PBE predicts that V6GeSi (space group Pm-3) (+1.2% uniaxial strain along [001]) has a V/N of 13.3 Å³ per atom.
GFN1-xTB (tight binding) predicts that rhombohedral ordered AlP0.375As0.625 (space group R3m, no. 160) has an elastic modulus C44 of 26.95 GPa.
LDA predicts that rhombohedral Sb2Se2Te (space group R-3m, no. 166) (+2% biaxial strain in the (0001) plane) has an E_strained − E_unstrained of 5.511 meV per atom and an average in-plane stress (σxx + σyy)/2 (tensile > 0) of 1.648 GPa.
LDA gives C3Ge2Si (space group P3m1) a formation energy per atom of 0.18 eV/atom.
PBEsol predicts that monoclinic TaW3Mo2 (space group Cm, no. 8) (-2% uniaxial strain along [010]) has a V/N of 15.7 Å³ per atom.
optB88-vdW predicts that L12 MgAg3 (space group Pm-3m, no. 221) has a V/N of 17.9 Å³ per atom. As measured, it has a volume of 17.34 Å³/atom (diffraction).
PBE gives monoclinic Pd2HgAg (space group C2/m, no. 12) (+2% biaxial strain in the (010) plane, other dimensions held) an electronic density of states at the Fermi level N(EF) of 0.512 states/eV per atom, an E_strained − E_unstrained of 11.16 meV per atom and an average in-plane stress (σxx + σyy)/2 (tensile > 0) of 4.862 GPa.
PET-OMat-S+D3(BJ) (machine-learned potential) predicts that wurtzite CuCl (space group P6_3mc, no. 186) (-2% uniaxial strain along [1-100]) has an E_strained − E_unstrained of 0.519 meV per atom and an applied uniaxial stress (σ > 0 for tension) of -0.419 GPa.
PET-OMat-S (machine-learned potential) predicts that monoclinic ordered In0.75Sc0.25N (space group Pm, no. 6) (on the lattice of In3AlN4) has a polycrystalline shear modulus in the Voigt-Reuss-Hill approximation of 47.72 GPa, an aggregate Young's modulus Y (VRH) of 131.0 GPa, a νH of 0.372, a longitudinal sound speed in the polycrystalline material of 6.083 km s⁻¹, a transverse sound velocity vt of the polycrystalline aggregate of 2.742 km s⁻¹ and a Debye characteristic temperature from elastic data of 377.0 K.
rev-vdW-DF2 gives trigonal Ge2Ga2Te5 (space group P-3m1, no. 164) (+2.4% biaxial strain in the (0001) plane) a lattice strain perpendicular to the (0001) planes of -3.351 %.
PBE gives MnFePt6 (space group Fm-3m) (on the lattice of MnFeNi6) a K0 of 789 GPa.
LDA gives EuGe2-type CaSi2 (-2.25% biaxial strain in the (11-20) plane) a V/N of 19.7 Å³ per atom. In the lab, unstrained CaSi2 (P-3m1) shows a volume of 22.25 Å³/atom (diffraction).
r2SCAN predicts that cubic Na3PSe4 (space group I-43m, no. 217) (remark: without LO-TO splitting) has a highest Γ-point phonon frequency of 411 1/cm.
PBE predicts that rhombohedral CuInGaO4 (space group R3m, no. 160) has a formation energy per atom of -1.30 eV/atom.
GW (G₀W₀@LDA) predicts that ZnO (space group F-43m) (+3% uniaxial strain along [111], other dimensions held) has a calculated band gap Eg of 2.02 eV. In the lab, unstrained ZnO (zinc blende, F-43m) shows a band gap of 3.27 eV.
PBE0@PBE predicts that monoclinic Li2HfMoO6 (space group C2, no. 5) (-2.4% biaxial strain in the (010) plane, other dimensions held) has a calculated band gap Eg of 5.10 eV.